1. Cd2 Cr1 Mn1 O5 (No. 46): r2SCAN net magnetic moment 0.78 μB per atom
2. ordered MoSe$_{1.5}$Te$_{0.5}$ (No. 156): r²SCAN+rVV10 computed band gap 0.67 eV [lab value: MoSe1.5Te0.5 (alloy, P63/mmc): optical gap = 1.42 eV (1 layer, photoluminescence peak)]
3. Au1 Pd1 (No. 166), under biaxial strain of -1.5% in the (10$\bar{1}$0) plane, other dimensions fixed: PBEsol computed band gap 0.00 eV
4. Br1 Cd2 Cl1 Mg2 P2 (No. 5), +1.5% [010] uniaxial strain: PBE lattice constant a 13.45 Å, lattice constant b 6.403 Å, lattice constant c 5.971 Å, density 3.226 g/cm³, mean distance to the nearest neighbour 2.480 Å, shortest distance from Cl to its first shell of neighbours 2.439 Å
5. Bi1 Cl2 N2 Nb1 (No. 65): RPBE formation energy -0.23 eV per atom
6. C1 N1 Ti1 W1 (No. 160): PBEsol density of states within about 0.2 eV of the Fermi level 0.335 states/eV per atom, mean Fermi velocity 6.225 10⁵ m/s
7. Au3 Ca1 (No. 139): PET-MAD-S 1.6 (machine-learned potential) volume 19.7 Å³ per atom
8. Nb2 O8 Ta1 V1 (No. 10), -1% [100] uniaxial strain: PBE longest distance from V to its first shell of neighbours 2.033 Å, mean transverse strain 0.884 %